Calculated properties

Calculations on orthorhombic-I HfO₂ (+1.5% shear strain between [001] and [010]) with DFT-HSE06 yield a calculated lowest direct band-gap energy E_dir of 6.179 eV. In the lab, unstrained HfO2 (monoclinic, P21/c) shows a smallest direct gap of 5.61 eV (powder, 300 K, diffuse reflectance).
With DFT-r2SCAN, we obtain for FeNi₂S₄ (space group C2/m, No. 12) (on the lattice of FeV2S4) (remark: doubtful) an electronic DOS in a window of about ±0.2 eV centered on the Fermi energy of 0.371 states/eV per atom, a spin polarization near the Fermi level of -75.74 %, an isotropic shear modulus μ (Hill approximation) of 40.17 GPa, a polycrystalline Young's modulus (Hill) of 103.3 GPa, a highest spin magnetic moment among all atomic sites of 3.447 μ_B and a ν_H of 0.286.
Calculations on Ru5Ir2Ni (space group R-3m) with DFT-r2SCAN yield a mean atomic volume of 13.8 Å^3/atom.
Calculations on Sc₄BiS₃ (space group I4/mmm, No. 139) (+2% uniaxial strain along [110]) with DFT (LDA) yield an electronic DOS in a window of about ±0.2 eV centered on the Fermi energy of 0.515 states/eV per atom.